Calculated properties

At the DFT-LDA level, PtNi3AuZn3 (P-4m2) (-1.6% biaxial strain in the (100) plane) shows a computed band gap of 0.00 eV.
At the r2SCAN+rVV10 level, lanthanum yttrium copper antimonide (LaYCu2Sb4) (P4mm) shows a computed band gap of 0.00 eV.
At the HSE level, a nanosheet of TiSnTeSSe2 (+1% biaxial strain in its plane) (remark: doubtful: the step to a band edge, which was taken from another method's bands, may not hold here) shows a computed band gap of 0.33 eV.
At the r²SCAN level, intermetallic Ta2MoCd (Fm-3m) shows a computed band gap of 0.00 eV.
According to GGA-PBE, MnGe4Se2Te3 (I4mm) (-1% uniaxial strain along [001]) has a computed band gap of 0.00 eV.
According to AM05, intermetallic LaHg2 (P6/mmm) has a computed band gap of 0.00 eV.
At the PBE+D3 level, InGaO3 (Cm) shows a computed band gap of 1.11 eV. In the lab, InGaO3 (β-Ga2O3 type, C2/m) shows a band gap of 3.3 eV (approximate).
According to HSE06@PBE, magnesium lead oxide (MgPbO2) (P4mm) has a computed band gap of 2.48 eV.
At the rSCAN level, AlAsO4 (P3221) (on the lattice of AlPO4) shows a computed band gap of 4.98 eV.
According to PBE+rVV10L, In3GaTe2Se2 (P3m1) has a computed band gap of 0.00 eV.
According to optB88-vdW, Cu6GaPb (Pmm2) (-2% uniaxial strain along [100]) has a computed band gap of 0.00 eV.
According to SCAN, a sheet of In2TeSe has a computed band gap of 1.50 eV.
According to GGA-PBEsol, ordered Cd0.75Hg0.25Te (Cm) (+2% biaxial strain in the (100) plane, other dimensions held) (remark: doubtful: the gap is so narrow that the bands may be crossed or inverted) has a computed band gap of 0.09 eV. When Cd0.75Hg0.25Te (alloy, F-43m) is measured, the optical gap is 1.03 eV (film, electrodeposited, annealed at 300 C, optical absorption).
At the GGA-PBEsol level, ordered Sn0.25Si0.75C (P-43m) (-2.4% uniaxial strain along [111]) shows a computed band gap of 1.59 eV.
At the HSE level, Y3Sc2GaN6 (P3m1) shows a computed band gap of 1.23 eV.
At the r²SCAN level, W4MoC5 (Cm) (at 20 GPa) shows a computed band gap of 0.00 eV.
According to r²SCAN, Be2SnSiN4 (Aem2) has a computed band gap of 3.19 eV.
According to HSE, Y3AlN4 (R-3m) has a computed band gap of 1.35 eV.
At the GGA-PBEsol level, ZrSi2O6 (C222) (on the lattice of GeSi2O6) shows a computed band gap of 4.37 eV.
According to RPBE, BaSrHfZrO6 (P2/m) (at 6 GPa) has a computed band gap of 3.36 eV.
At the GW (G0W0@PBE) level, cubic STO (Pm-3m) (-1% uniaxial strain along [110]) shows a computed band gap of 3.31 eV. As measured, unstrained SrTiO3 (Pm-3m) has a band gap of 3.2 eV (powder, photoelectrochemical photocurrent spectrum).
According to GGA-PBE, MgVPCl (P4/mmm) (-2.25% biaxial strain in the (001) plane) has a computed band gap of 0.00 eV.
At the HSE level, ordered AlSe0.5S0.5 (P-6m2) (on the lattice of Ga2SeS) shows a computed band gap of 1.84 eV.
At the r²SCAN level, Pb2SnSe4 (Ama2) shows a computed band gap of 1.58 eV.